Simulation summary

compound  space group  case  method  remark  result  expt.
W2MoS9  Cmmm, No. 65  under an applied pressure of 4.5 GPa  PBE  -  a-axis length 8.925 angstrom; unit-cell parameter b 15.45 angstrom; c-axis lattice parameter 4.598 angstrom; density 3.939 g/cm³; average nearest-neighbor distance ⟨d_NN⟩ 2.308 angstrom; shortest S nearest-neighbour distance 2.299 angstrom  -
YSc2N3  Immm  -  LDA  -  average volume per atom 12.0 Å^3/atom  -
Ga4As3Sb  R3m, No. 160  -  GFN1-xTB (tight binding)  -  average volume per atom 25.3 Å^3/atom  -
Ca2TiZrO6  P4/mmm  on the lattice of Pb2TiZrO6  HSE06  -  calculated VBM–CBM gap 3.79 eV  -
BN  Fmm2, No. 42  -2% uniaxial strain parallel to [010]  r²SCAN+rVV10  -  harmonic average of the effective mass of holes over crystal directions 0.920 m₀; energy relative to the unstrained structure 0.813 meV per atom; axial stress under uniaxial loading (tensile positive) -0.919 GPa  -
Cs4InNbBr12  R-3m, No. 166  -0.8% uniaxial strain parallel to [11-20]  PBEsol  doubtful  harmonic average of the effective mass of holes over crystal directions 2.176 m₀  -
Ta3NbN4  C2/c  -  PET-OMat-S (machine-learned potential)  -  bulk elastic modulus 344 GPa  -
α-Ti  -  biaxially strained by +1.6% in the (0001) plane  PBE  -  average volume per atom 17.8 Å^3/atom  unstrained Ti (P63/mmc): volume = 17.66 Å³/atom (diffraction)
RuAsP  Pmn21, No. 31  -  PBE0  -  calculated E_g^dir 2.270 eV  -
BaSrHf2O6  P4/mmm, No. 123  +0.5% uniaxial strain parallel to [001]  CHGNet 0.3.0+D3(BJ) (machine-learned potential)  -  energy relative to the unstrained structure 0.272 meV per atom; axial stress under uniaxial loading (tensile positive) 1.246 GPa  -
SiGe2C  P-4m2, No. 115  +1.5% uniaxial strain parallel to [100]  PET-MAD-S 1.6 (machine-learned potential)  without LO-TO splitting  highest phonon wavenumber at q = 0 (without LO–TO splitting) 579 cm-1  -
Bi2SeTe2  -  2D slab  AM05  -  calculated E_g^dir 1.192 eV  -
klockmannite CuSe  -  biaxially strained by +2.4% in the (0001) plane  LDA  -  density of states N(E) averaged over approximately E_F ± 0.4 eV 0.361 states/eV per atom; energy relative to the unstrained structure 14.60 meV per atom; mean biaxial stress (tension positive) 4.939 GPa  -
rock-salt BaO  Fm-3m  at 2 GPa  PBEsol  -  average volume per atom 20.5 Å^3/atom  -
CoPd  P-6m2, No. 187  -1.5% uniaxial strain parallel to [0001]  EAM (force field)  -  softest optical mode frequency at q = 0 (negative if unstable) 124.0 cm-1  -
Li2BaI4  P-42m  -  LDA  -  calculated VBM–CBM gap 3.40 eV  -
YSc4InN6  P4mm, No. 99  -  MACE-MPA-0 (machine-learned potential)  -  bulk elastic modulus 172 GPa  -
MnBiSbTe4  -  sheet  LDA (VWN)  -  net magnetization 0.71 μB/atom  -
Si5C3Ge2  Imm2, No. 44  -  PBE  -  a-axis length 3.159 angstrom; unit-cell parameter b 18.41 angstrom; c-axis lattice parameter 4.696 angstrom; density 3.913 g/cm³; average nearest-neighbor distance ⟨d_NN⟩ 2.014 angstrom; shortest C nearest-neighbour distance 1.916 angstrom  -
In2AlP2Sb  Imm2, No. 44  biaxially strained by -2% in the (001) plane  PBEsol  -  longest Al bond length in the first coordination shell 2.607 angstrom; out-of-plane strain normal to (001) 2.149 %  -
Y3InN4  R-3m, No. 166  biaxially strained by +2.4% in the (0001) plane  PBE  -  out-of-plane strain normal to (0001) -1.254 %  -
Hf2CrN3  C2/m, No. 12  atomic ordering with Immm symmetry  MACE-MPA-0 (machine-learned potential)  -  average volume per atom 10.8 Å^3/atom  -
SbNiS3  C2/m, No. 12  under an applied pressure of 3 GPa  rVV10  -  average volume per atom 19.3 Å^3/atom  -
Ga5PAs4  R3m, No. 160  biaxially strained by -0.5% in the (0001) plane  PBE  -  out-of-plane strain normal to (0001) 0.211 %  -
NbMn2Al  Fm-3m, No. 225  biaxially strained by +0.5% in the (001) plane  SevenNet-0 (machine-learned potential)  -  average volume per atom 13.6 Å^3/atom  -
Ge3Si  P3m1, No. 156  -  LDA  without LO-TO splitting  highest phonon wavenumber at q = 0 (without LO–TO splitting) 406 cm-1  -
AlGaN2  P3m1, No. 156  -  PBE  -  softest optical mode frequency at q = 0 (negative if unstable) 182.8 cm-1  -
Sc2Ru3Ni3C2  P-4m2, No. 115  -  PBE  -  density of states N(E) averaged over approximately E_F ± 0.2 eV 0.646 states/eV per atom  -
ReTe2  Pa-3, No. 205  -  PBEsol  -  a-axis length 6.462 angstrom; density 10.87 g/cm³; average nearest-neighbor distance ⟨d_NN⟩ 2.663 angstrom  ReTe2 (orthorhombic, Pbca): density = 9.712 g/cm³ (X-ray density)
MoSe2  -  2D slab, in the MoS2 lattice  PBE+SOC  -  E_vac − E_VBM 5.04 eV  -
Bi4S3Te3  -  2D slab  HSE06  -  calculated VBM–CBM gap 1.41 eV  -
fcc Pt  -  -  PBE+rVV10L  -  elastic constant C44 69.65 GPa; Voigt-Reuss-Hill Poisson ratio ν_VRH 0.395; isotropic aggregate V_P 4.031 km s⁻¹; polycrystalline shear wave velocity 1.676 km s⁻¹; Debye temperature from elastic constants 226.6 K  C44 = 77 GPa (extrapolated to 0 K), Poisson's ratio = 0.39 (fcc, 293 K), longitudinal speed of sound = 3.96 km/s (polycrystal, 293 K), transverse speed of sound = 1730 m/s (293 K), Debye temperature = 225 K